Calculated properties

La₃RuTe (C2/m, no. 12), (0 1 0) surface plane, film thickness 8.6 Å by PBEsol => density of states N(E) averaged over approximately EF ± 0.2 eV 0.762 states/eV per atom
CdO (I4/m, no. 87), (1 0 1) surface plane, film thickness 10.4 Å by PBEsol+D3(BJ) => conduction band minimum below the vacuum level 4.87 eV
Ru₄FeGa₅ (P4/mmm, no. 123), (1 1 0) surface plane, film thickness 4.2 Å by HSE06 (remark: doubtful) => work function 4.67 eV
KAs (P2₁2₁2₁, no. 19), point defect Va_{K}⁰ (5-fold site), 32-atom supercell, K-rich conditions by TM (remark: doubtful: it includes the strain energy of another functional's geometry) => E_f 1.68 eV
InSnVBr₆ (P312, no. 149), point defect Se_{Br}, site fraction 1/18 by r2SCAN+D3(BJ)-ATM (remark: doubtful: the moment doesn't fit the electron count, so bands are partly filled on this k-mesh) => M_tot per cell 5.161 μB, max. atomic spin moment ms 2.286 μB
BaSrSeTe (R3m, no. 160), (112̄0) surface plane, film thickness 7.0 Å by PBEsol+D3(BJ) => ionization energy 3.72 eV
CaScHf₂N₄ (Imma, no. 74) by r²SCAN => density of states N(E) averaged over approximately EF ± 0.4 eV 0.158 states/eV per atom
body-centered cubic Au, point defect Ti_{Au}, site fraction 1/32 by PBEsol => density of states N(E) averaged over approximately EF ± 0.4 eV 0.316 states/eV per atom
CaInBr₃, thin film exposing the (010) face, thickness ≈ 14 Å, Ag substituted for the outermost In by PBEsol => average distance from each atom to its closest neighbor 2.790 Å, height difference Δz between the highest and lowest atoms 11.12 Å, minimum distance d_min from a substitution site to any atom in the rest of the slab 2.617 Å
MnP-type FeAs (Pnma, no. 62), (0 0 1) surface plane, film thickness 5.9 Å by PBEsol (remark: not the ground state) => average distance from each atom to its closest neighbor 2.332 Å, geometric slab thickness excluding atomic radii 5.332 Å, minimum interatomic distance 2.288 Å
ε-Co₃N, point defect As_{N}, site fraction 1/6 by HSE06 (remark: doubtful: it includes the strain energy of another functional's geometry) => energy of substitution -1.12 eV
Al₃GaSb₂As₂ (Cmm2, no. 35) by r²SCAN => ρ 4.343 g/cm3, average distance from each atom to its closest neighbor 2.531 Å, lattice parameter a 8.371 Å, b 8.377 Å, c-axis length 5.933 Å, avg. distance from Sb to its 4 NNs 2.632 Å
Ca₃MgB₁₆ (Pm, no. 6) by r²SCAN => ρ 2.739 g/cm3, average distance from each atom to its closest neighbor 1.881 Å, lattice parameter a 5.444 Å, b 4.382 Å, c-axis length 8.069 Å, angle between the a and c axes of the conventional cell 90.54 degrees
BaMg2AgGe (I4mm), Zn substituting for Ge, 1 in 5 by r²SCAN => energy of substitution 1.38 eV
Ga₂Si₂O₇ (P2₁/c, no. 14), point defect Al_{Ga}, site fraction 1/8 by HSE03 (remark: doubtful: the cell isn't fully relaxed) => calculated width of the largest electronic gap close to EF 5.644 eV, calculated ε(lowest unoccupied) − ε(highest occupied) 5.644 eV
Hf₆TiN₇ (R3̄, no. 148), point defect Va_{N}⁰ (next to 6 Hf), 28 atoms/cell by HSE06 => density of states N(E) averaged over approximately EF ± 0.4 eV 0.290 states/eV per atom
InTiF5 (Imm2), (010) surface, 13.4 Å film by r²SCAN (remark: doubtful: it includes the strain energy of another functional's geometry) => surface energy γ 0.09 J/m2
Co2Ni7 (P-31m), (11-20) surface, 6.4 Å film by PBEsol => density of states N(E) averaged over approximately EF ± 0.2 eV 1.391 states/eV per atom, spin polarization near the Fermi level -75.28 %, max. atomic spin moment ms 1.819 μB
alpha-NaAlH₄, point defect Va_{Na}⁰, 60 atoms/cell by TASK => M_tot per cell 1 μB, max. atomic spin moment ms 0.026 μB
Mn₃Fe₄ (R3, no. 146), point defect Ru_{Fe} (site 2 of 2), site fraction 1/20 by r²SCAN (remark: doubtful: the cells may differ in a second way, such as a distortion that only some of them made, so their differences needn't come from the stated change) => energy of substitution -4.96 eV
Zn₅In₂Te₆Se₂ (Cm, no. 8) by r²SCAN => volume 29.6 Å³/atom
Zn₂PN₃ (Cmc2₁, no. 36), point defect Ni_{P}, with 25% nickel by r²SCAN => calculated width of the largest electronic gap close to EF 1.932 eV, calculated ε(lowest unoccupied) − ε(highest occupied) 0.000 eV [expt.: undoped Zn2PN3 (Cmc21): band gap 4.2 eV (powder, N K-edge X-ray emission and absorption spectroscopy)]
V₃Zn₂N (P4₁32, no. 213), (0 0 1) surface plane, film thickness 9.7 Å by r²SCAN => average distance from each atom to its closest neighbor 2.104 Å, geometric slab thickness excluding atomic radii 8.941 Å, minimum interatomic distance 1.801 Å
Mg₂ScCu (P4mm, no. 99), point defect Zn_{Mg} (4-fold site), with 5% zinc by r²SCAN => lattice parameter a 3.146 Å, c-axis length 7.808 Å, average nearest-neighbor distance at the 4-coordinate dopant site 2.614 Å, relative variation of the volume per atom -1.209 %